According to r²SCAN, potassium iodate (KIO₃) (space group R3c, no. 161) has an energy of formation of -0.99 eV per atom. Measurements on KIO3 (P1) find a formation enthalpy of -501.4 kJ/mol (298 K).

At the r²SCAN level, Pd6Ag3Sn (space group P2/m) shows an energy of formation of -0.22 eV per atom.

At the r2SCAN+D4 level, Bi(HSeO₃)(SeO₃) (space group Cc, no. 9) shows an energy of formation of -1.03 eV per atom.

At the HSE level, CaGeO3 (space group I41/a) shows an energy of formation of -2.39 eV per atom. When CaGeO3 (P-1) is measured, the formation enthalpy is -1280 kJ/mol (298 K, thermochemical tables).